tetragonal Ta4V3Rh (space group P4/mmm) / DFT (r2SCAN) / magnetization M: 0.00 μB/atom
Sc5InGa4 (space group P4/mmm) / DFT (r2SCAN) / magnetization M: 0.00 μB/atom
monoclinic FeWCl5 (space group C2/c) / r2SCAN+U+rVV10 / magnetization M: 0.00 μB/atom
monoclinic Tl2IrI2Br4 (space group C2/m) / r2SCAN+rVV10 / magnetization M: 0.00 μB/atom
monoclinic CuCoS4 (space group P2/m) / DFT (r2SCAN) / magnetization M: 0.19 μB/atom
tetragonal Ni15AlSi4 (space group P4/mmm) / DFT (r2SCAN) / magnetization M: 0.09 μB/atom
U2(C2O4)F6·2H2O (space group C2/c) / r2SCAN+U / magnetization M: 0.00 μB/atom
orthorhombic La3Te (space group Pnma) / r2SCAN+rVV10 / magnetization M: 0.06 μB/atom
orthorhombic CuC2O4·3H2O (space group Pcca) / r2SCAN+rVV10 / magnetization M: 0.00 μB/atom
hexagonal MnRhP (space group P-62m) / DFT (r2SCAN) / magnetization M: 0.00 μB/atom; vs experimental value: saturation moment per atom = 1 μB (4.2 K, magnetization)
RbFeTaSe3 (space group P21/m) / DFT (r2SCAN) / magnetization M: 0.00 μB/atom
monoclinic HfFe2Pd8 (space group C2/m) / DFT (r2SCAN) / magnetization M: 0.69 μB/atom
monoclinic CrNpOSe2 (space group C2/m) / DFT (r2SCAN) / magnetization M: 1.40 μB/atom
Ca5Pd2Ge (space group I4/mcm) / DFT (r2SCAN) / magnetization M: 0.07 μB/atom
cubic Cr4SiSe8 (space group F-43m) / DFT (r2SCAN) / magnetization M: 0.00 μB/atom
tetragonal Ca5GaAl2 (space group I4/mcm) / DFT (r2SCAN) / magnetization M: 0.02 μB/atom
orthorhombic Y2Ni3Zn (space group Fmmm) / DFT (r2SCAN) / magnetization M: 0.08 μB/atom
tetragonal VFeRhPd (space group P4mm) / DFT (r2SCAN) / magnetization M: 0.00 μB/atom
orthorhombic Cs2FeVS4 (space group Fddd) / r2SCAN+rVV10 / magnetization M: 0.00 μB/atom
orthorhombic MoNiAs (space group Pnma) / DFT (r2SCAN) / magnetization M: 0.28 μB/atom
YbBi2O4Cl (space group P4/mmm) / DFT (r2SCAN) / magnetization M: 0.00 μB/atom; vs experimental value: saturation moment per atom = 0.225 μB (tetragonal P4/mmm, powder, in a saturating field, 0.4 K, isothermal magnetization up to 70 kOe)
cubic Y12Co6Al (space group Im-3) / DFT (r2SCAN) / magnetization M: 0.06 μB/atom
monoclinic AgMn(SeO4)2 (space group C2/m) / DFT (r2SCAN) / magnetization M: 0.00 μB/atom
orthorhombic Mo3Mn3B8 (space group Pmm2) / DFT (r2SCAN) / magnetization M: 0.00 μB/atom
trigonal KFeMo2O8 (space group P-3m1) / r2SCAN+U / magnetization M: 0.00 μB/atom
orthorhombic SrGdCuTeS2 (space group Cmcm) / r2SCAN+rVV10 / magnetization M: 0.00 μB/atom
Mg2PtIrO8 (space group Cmmm) / DFT (r2SCAN) / magnetization M: 0.00 μB/atom
monoclinic Y2W4Ni3C3 (space group C2/c) / DFT (r2SCAN) / magnetization M: 0.11 μB/atom
triclinic CuC10N2H8Br4 (space group P-1) / r2SCAN+rVV10 / magnetization M: 0.04 μB/atom
orthorhombic TiNbCr (space group Imma) / DFT (r2SCAN) / magnetization M: 0.00 μB/atom
tetragonal La5AuGe2 (space group I4/mcm) / DFT (r2SCAN) / magnetization M: 0.08 μB/atom
orthorhombic Ba4Y2Fe2O11 (space group Pmc21) / r2SCAN+U / magnetization M: 0.00 μB/atom